First-principles data

Ce2HfO6 (space group P-3m1) by LDA => reciprocal of the direction-averaged inverse hole effective mass 1.731 m0
SrCu3Ge4O12 (space group Im-3), +2% biaxial strain in the (001) plane by PBEsol => maximum site-projected spin moment 0.611 μ_B, strain energy 9.603 meV/atom, average in-plane stress (tensile positive) 8.188 GPa
Mg6S5Se (space group R3m) by HSE06 => calculated smallest valence-to-conduction band gap at the same k-point 3.856 eV
C15 TiCo2 (space group Fd-3m) by PBEsol => D(E) averaged from about 0.2 eV below to about 0.2 eV above EF 1.371 states/eV per atom, Voigt–Reuss–Hill shear modulus 119.5 GPa, Young's modulus E in the Hill approximation 305.5 GPa, elastic constant C11 357.6 GPa, elastic constant C12 166.3 GPa, elastic constant C44 138.6 GPa
Fe3MnNi8 (space group C2/m) by LDA => D(E) averaged from about 0.4 eV below to about 0.4 eV above EF 1.134 states/eV per atom, degree of spin polarisation around EF -26.44 %, maximum site-projected spin moment 2.661 μ_B
Co2C (space group Pnnm) by LAK (remark: doubtful: the average over energy may be far from the value at the Fermi level itself, and can even change the other way) => D(E) averaged from about 0.2 eV below to about 0.2 eV above EF 0.879 states/eV per atom
Ir3Te2 (space group R32) by HSEsol => calculated band gap Eg 0.00 eV
LaAgO2 (space group P63/mmc) by r2SCAN => cell volume per atom 19.4 A^3/atom
ordered MgSe0.5S0.5 (space group P-4m2), uniaxial strain ε = -3% along [100] by GLLB-SC (remark: doubtful) => reciprocal of the direction-averaged inverse hole effective mass 0.703 m0
Mo8Ir (space group I4/mmm) by r2SCAN => ρ_calc 11.35 g/cm^3, mean nearest-neighbour (NN) spacing 2.699 Å, lattice constant a 9.398 Å, c 3.181 Å, mean distance d_avg of the 8 nearest atoms from the Mo site 2.724 Å
Fe2CoGe (space group P4/mmm) by r2SCAN (remark: doubtful) => cell volume per atom 12.2 A^3/atom
VZrInAl (space group P4mm) by PET-OMAD-S (machine-learned potential) => cell volume per atom 17.6 A^3/atom
ordered LiHf0.5Zr1.5N3 (space group Cm), at 6 gigapascals by DSH => calculated band gap Eg 2.96 eV
MnCu3Zn4 (space group P4/mmm), +1.5% biaxial strain in the (100) plane by MS1 => magnetization M 0.35 μ_B/atom
LaPdAs (space group P-6m2) by r2SCAN => formation energy -1.40 eV per atom
Fe5Co2Sn (space group I4/mmm) by LDA (remark: doubtful: it includes the strain energy of another functional's geometry) => formation energy 0.14 eV per atom
Na2CdSiSe4 (space group I-42m) by DD-r2SCANH => calculated band gap Eg 2.67 eV
CaCoNiGa2 (space group P42/mmc), lattice fixed to that of CaCoNiSi2 by HSE06 => calculated band gap Eg 0.00 eV
Ga2AlN2Sb (space group Imm2), lattice fixed to that of Ga2AlN2As by PBEsol => D(E) averaged from about 0.2 eV below to about 0.2 eV above EF 0.280 states/eV per atom
AuAgBr5 (space group C2/m) by SG4 (remark: doubtful: it includes the strain energy of another functional's geometry) => formation energy -0.23 eV per atom
Au2CuIn (space group P4/mmm) by PET-OMAD-S (machine-learned potential) (remark: without LO-TO splitting) => highest optical phonon frequency at Γ 159 cm⁻¹
PbSnO3 (space group P4mm) by optB86b-vdW => cell volume per atom 13.9 A^3/atom; vs expt.: PbSnO3 (Fd-3m): volume = 15.39 Å³/atom (diffraction)
SbS2 (space group C2/m), biaxially strained by +3% in the (001) plane by r2SCAN+D3(BJ) => lattice constant a 15.73 Å, lattice parameter b 4.019 Å, c 11.46 Å, ρ_calc 4.227 g/cm^3, mean nearest-neighbour (NN) spacing 2.333 Å, distance from sulfur to the closest atom in its first coordination shell 2.061 Å
NiCu4Al2 (space group R-3m) by HSE06 => formation energy -0.15 eV per atom